Simulation summary

RhNi2Cu2Al5 (space group P4mm, tetragonal), (001) plane strained biaxially by +0.5%; SevenNet-l3i5 (machine-learned potential); energy relative to the unstrained structure 0.140 meV/atom; average in-plane normal stress (+ tensile, − compressive) 0.351 GPa
La2YLuO6 (space group Pm, monoclinic); MACE-MPA-0 (machine-learned potential) (remark: without LO-TO splitting); highest-frequency Γ mode without LO–TO splitting 524 cm⁻¹
Zr4GaPbC2 (space group P-6m2); SevenNet-l3i5 (machine-learned potential); Voigt–Reuss–Hill shear modulus 59.42 GPa; aggregate Young's modulus Y (VRH) 152.8 GPa; second-order elastic constant C11 200.9 GPa; second-order elastic constant C12 81.00 GPa; second-order elastic constant C13 78.70 GPa; second-order elastic constant C33 190.5 GPa
Ca2MgAg4Al3 (space group P-4m2, tetragonal); GGA-PBEsol; atomic volume 20.9 Å^3/atom
KLaCl4 (space group P4/mmm, tetragonal); HSE; theoretical density 3.004 g/cm³; mean NN distance 2.985 Å; cell parameter a 4.874 Å; lattice parameter c 7.440 Å; mean Cl-site bond distance (CN = 9) 3.263 Å
B13C2 (space group R-3m, rhombohedral); GGA-PBEsol; N(E) within ~0.4 eV of E_F 0.217 states/eV per atom; Voigt–Reuss–Hill shear modulus 153.0 GPa; aggregate Young's modulus Y (VRH) 375.2 GPa; second-order elastic constant C11 520.5 GPa; second-order elastic constant C12 129.1 GPa; second-order elastic constant C13 79.43 GPa [lab value: shear modulus = 203 GPa, Young's modulus = 480 GPa]
Na2HgSnSe4 (space group I-42m, tetragonal); HSE; atomic volume 25.9 Å^3/atom
Co2ZrSi2 (space group I4/mmm, tetragonal); mBEEF; N(E) within ~0.2 eV of E_F 0.400 states/eV per atom
Pt4CoCu5 (space group C2/m); EAM (force field); atomic volume 12.4 Å^3/atom
Au5Co (space group Cmmm, orthorhombic), moments aligned ferromagnetically; N12; net magnetic moment μ 0.25 μ_B/atom
C10H8BrN3O2 (space group P21/m, monoclinic), (001) plane strained biaxially by +2%; HSE06+D3(BJ); theoretical band gap 3.40 eV
phenanthrene (C14H10), pressure: 3 GPa; r2SCAN+D3(BJ); theoretical smallest valence-to-conduction band gap at the same k-point 2.711 eV
Cu2SiTe4 (space group I-42m); MACE-MPA-0 (machine-learned potential); K_0 25 GPa
Ca2CoTeO6 (space group P21/c, monoclinic), moments aligned ferromagnetically; N12; largest on-site spin moment 2.493 μB [lab value: Ca2CoTeO6 (P21/c): ordered moment = 2.37 μB (for Co, 2.2 K, neutron powder diffraction)]
TiMnRh2 (space group P4/mmm, tetragonal), at the lattice parameters of ScMnRh2; r2SCAN+SOC; theoretical band gap 0.00 eV
Ta4Nb5 (space group P-3m1); LDA; N(E) within ~0.2 eV of E_F 1.391 states/eV per atom
CdZn4Se4Te (space group R3m, rhombohedral), under biaxial strain of +2% in the (0001) plane, other dimensions fixed; HSE; theoretical smallest valence-to-conduction band gap at the same k-point 0.721 eV; energy relative to the unstrained structure 7.062 meV/atom; average in-plane normal stress (+ tensile, − compressive) 2.384 GPa
NiCo4Ge2 (space group R-3m, rhombohedral), (0001) plane strained biaxially by -1.5%; BEEF-vdW; N(E) within ~0.2 eV of E_F 0.930 states/eV per atom; spin polarisation of the electronic states near the Fermi level -32.64 %; largest on-site spin moment 0.616 μB
K2Ge2Br4ICl (space group Pm, monoclinic); r²SCAN; ΔH_f -1.26 eV per atom
Sc4ZrZn5 (space group P4/mmm, tetragonal); GGA-PBEsol; atomic volume 17.9 Å^3/atom
Sr2PtAuGa12 (space group I4/mmm, tetragonal); GGA-PBEsol (remark: without LO-TO splitting); highest-frequency Γ mode without LO–TO splitting 246 cm⁻¹
Cd5MnPt6 (space group Immm, orthorhombic); SevenNet-0 (machine-learned potential); ΔH_f -0.32 eV per atom
WMoAuAl5 (space group Pmm2, orthorhombic); PET-MAD-S 1.6 (machine-learned potential); Voigt–Reuss–Hill shear modulus 88.00 GPa; aggregate Young's modulus Y (VRH) 220.8 GPa; ν_VRH 0.255; longitudinal wave velocity of the polycrystalline aggregate 5.646 km/s; transverse elastic wave velocity in the polycrystal 3.238 km/s; Debye temperature Θ_D from the average sound velocity 433.0 K
Zn4Pd2GaAl (space group P-6m2, hexagonal); GGA-PBEsol; theoretical band gap 0.00 eV